First-principles data

RhPdO2 in R-3m, -3% uniaxial strain along [11-20] / HSE06 / calculated band gap 0.00 eV [experimental value: unstrained RhPdO2 (R-3m): band gap 0 eV (metallic, no gap)]
SiGe in Amm2, orthorhombic, +4.5% shear, axes [100] and [001] / HSE06 / calculated band gap 0.70 eV [experimental value: Si0.5Ge0.5 (alloy, amorphous): optical gap 1.43 eV (film, hydrogenated a-Si,Ge:H, about 50 at.% Ge, magnetron sputtered, Tauc plot)]
LiCaP in P63/mmc, hexagonal / PBEsol+D3 / mean electron effective mass 0.47 electron masses
V4As2CN in P-3m1 / PET-OMAD-S (machine-learned potential) / elastic constant C44 146.8 GPa / Poisson's ratio (Hill average) 0.277 / longitudinal speed of sound in a polycrystal 7.088 km/s / transverse speed of sound in a polycrystal 3.936 km/s / elastic Debye temperature 578.8 K
Ta2NbRu6Pt3 in C2/m, monoclinic / r²SCAN / lowest optical phonon at the zone centre (negative if imaginary) 94.28 cm⁻¹
alpha-NiS in P63/mmc / PBEsol / volume 12.7 Å³ per atom [experimental value: volume 13.71 Å³/atom (300 K, diffraction)]
ScInN2 in P2/m, monoclinic / PBEsol (remark: without LO-TO splitting) / highest zone-center phonon frequency 597 cm⁻¹
ScTiCu4GaAl in P4/mmm / LAK / volume 14.5 Å³ per atom
ZnWN2 in P63/mmc, hexagonal, -2.25% equibiaxial strain in (10-10) / SCAN / calculated smallest direct gap 1.882 eV
Ge2SSe3 in P-1, triclinic / r2SCAN+rVV10 / formation energy -0.21 eV per atom
HgPb2Br4 in C2/m, monoclinic / r²SCAN / formation energy -0.97 eV per atom
HfWNb2C4 in Pmmm / optPBE-vdW / density of states within about 0.2 eV of the Fermi level 0.348 states/eV per atom
Zr2BTe in R-3m, rhombohedral / HSE12s / density of states within about 0.2 eV of the Fermi level 0.353 states/eV per atom / mean Fermi velocity 6.011 10⁵ m/s
CsY2TlTe4 in P-6m2, hexagonal / HSE06 / lowest optical phonon at the zone centre (negative if imaginary) 28.84 cm⁻¹
K2MgZnF6 in Fm-3m, cubic / LDA / elastic Debye temperature 499.3 K
Hf3Al4B2 in R32, rhombohedral / LDA (remark: doubtful: the cell and its end members may not have kept one structure) / energy of mixing from HfB2 and HfAl2 in the P6/mmm structure 356.5 meV/atom
CaSnTeO6 in P312, trigonal / PBEsol / elastic constant C13 53.69 GPa / elastic constant C33 105.7 GPa / elastic constant C44 42.88 GPa / Poisson's ratio (Hill average) 0.285 / longitudinal speed of sound in a polycrystal 5.680 km/s / transverse speed of sound in a polycrystal 3.114 km/s
Li2SnN2 in P-3m1, trigonal / PBEsol on HSE06 bands with spin–orbit coupling / electron mobility at 300 K (mean over directions) 520.2 cm²/(V s) / electron mobility at 300 K (in the basal plane) 531.7 cm²/(V s) / electron mobility at 300 K (along c) 497.0 cm²/(V s) / hole mobility at 300 K (mean over directions) 48.12 cm²/(V s) / hole mobility at 300 K (in the basal plane) 63.82 cm²/(V s) / hole mobility at 300 K (along c) 16.74 cm²/(V s)
YTaN2O in Ima2, orthorhombic / MACE-MPA-0 (machine-learned potential) / lowest optical phonon at the zone centre (negative if imaginary) 72.34 cm⁻¹
Mg2BiSbO6 in R-3, rhombohedral / r²SCAN / mean electron effective mass 0.79 electron masses
HfZr2C3 in P3m1, trigonal / MS0 / formation energy -0.32 eV per atom
LiAgSO4 in I-4 / TM / formation energy -1.40 eV per atom
Zn2SSe in P-4m2, tetragonal / Stillinger-Weber (force field) / energy relative to the R3m structure -1.91 meV/atom
CdHg2ZnS4 in I-42m, tetragonal / mBEEF / volume 24.5 Å³ per atom